DFT results

GGA-PBE gives Ga₃P₂As [I4̄m2] a bulk modulus of 71 GPa. GGA-PBE gives SrGeCO [R3m] an energy of formation of 0.19 eV per atom. GGA-PBE gives ordered In₀.₇₅Ga₀.₂₅S [I4̄2m] (remark: doubtful: the gap is so narrow that the bands may be inverted) a hole mass (harmonic mean over directions) of 0.593 m_e. r²SCAN gives ordered Si₀.₃₇₅Ge₀.₆₂₅ [P4̄3m] a hole mass (harmonic mean over directions) of 0.139 m_e. GGA-PBEsol gives Hf₃Zr₄C₂N₅ [I4mm] (+1.6% (001) biaxial strain, out-of-plane dimension fixed) a density of states within about 0.4 eV of the Fermi level of 0.271 states/eV per atom, an energy relative to the unstrained cell of 11.93 meV/atom and a mean in-plane stress, positive in tension of 9.932 GPa. GGA-PBEsol gives InB2N3 [Cmc21] (remark: without LO-TO splitting) a top optical phonon of 1034 cm⁻¹. CHGNet 0.3.0 (machine-learned potential) predicts that α-caesium chloride [Pm3̄m] has a volume of 37.7 Å³ per atom. As measured, it has a volume of 34.84 Å³/atom (diffraction). GGA-PBEsol gives ordered Ba₀.₅Sr₀.₅Hf₀.₅Ti₀.₅O₃ [P4/nmm] (-0.75% isotropic strain within the (001) plane) a lattice constant a of 5.687 Å, a lattice constant c of 8.069 Å, a density of 6.964 g/cm³, a mean distance to the nearest neighbour of 2.145 Å, a shortest distance from Ba to its first shell of neighbours of 2.810 Å and a longest distance from Ba to its first shell of neighbours of 2.887 Å. GGA-PBE gives PdNi₂ [Immm] (AFM, alternating (010) planes) a calculated band gap of 0.00 eV. GFN1-xTB (tight binding) predicts that ordered PbS₀.₂₅Se₀.₅Te₀.₂₅ [R3m] (-1% isotropic strain within the (0001) plane) has an energy relative to the unstrained cell of 1.185 meV/atom and a mean in-plane stress, positive in tension of -0.733 GPa. GGA-PBEsol gives CaC2-type barium dioxide a volume of 16.3 Å³ per atom. Measurements on BaO2 (I4/mmm) find a volume of 16.52 Å³/atom (diffraction). rVV10 gives TaTi₃C₄ [Pm3̄m] a density of states within about 0.2 eV of the Fermi level of 0.226 states/eV per atom, a shear modulus (Hill average) of 193.6 GPa, a Young's modulus (Hill average) of 466.6 GPa, an elastic constant C11 of 546.5 GPa, an elastic constant C12 of 122.6 GPa and an elastic constant C44 of 182.2 GPa. HSE gives BiSbSe₃ [R3m] a calculated band gap of 0.26 eV. PET-OMat-S (machine-learned potential) gives Li₃CaMnAs₃ [R3̄] an elastic constant C44 of 27.91 GPa, a Poisson's ratio (Hill average) of 0.285, a longitudinal speed of sound in a polycrystal of 4.402 km/s, a transverse speed of sound in a polycrystal of 2.415 km/s and an elastic Debye temperature of 296.4 K. GLLB-SC predicts that Mg6S4TeSe [R3] has a mean electron mass of 0.29 electron masses. MACE-MPA-0 (machine-learned potential) predicts that CoPt3Si8 [Cmmm] has an energy of formation of -0.43 eV per atom. PET-OMAD-S (machine-learned potential) gives AuLi [P6₃/mmc] an energy of formation of -0.30 eV per atom. PBE0 gives Sc2InGaN4 [P21/m] a calculated band gap of 3.32 eV. DFT-LDA predicts that h-boron nitride [P6₃/mmc] (+0.5% isotropic strain within the (0001) plane) has a calculated band gap of 3.39 eV. In the lab, unstrained BN (hexagonal, P63/mmc) shows a band gap of 5.96 eV. GGA-PBE predicts that HgZnS2 [P63mc] (at 4.5 GPa) has a mean electron mass of 0.08 electron masses. optB88-vdW predicts that CdI2-type titanium(IV) telluride has a density of states within about 0.2 eV of the Fermi level of 0.462 states/eV per atom and a mean Fermi velocity of 3.667 10⁵ m/s. r²SCAN gives Li₂Pt [P6₃/mmc] a density of states within about 0.2 eV of the Fermi level of 0.123 states/eV per atom. PBE+D3(BJ) gives ordered InSe₀.₂₅S₀.₇₅ [P3̄m1] (+2% isotropic strain within the (0001) plane) a hole mass (harmonic mean over directions) of 0.132 m_e, an energy relative to the unstrained cell of 5.366 meV/atom and a mean in-plane stress, positive in tension of 1.553 GPa. PBE0 gives ordered InAs₀.₇₅P₀.₂₅ [P4̄3m] a calculated band gap of 0.00 eV.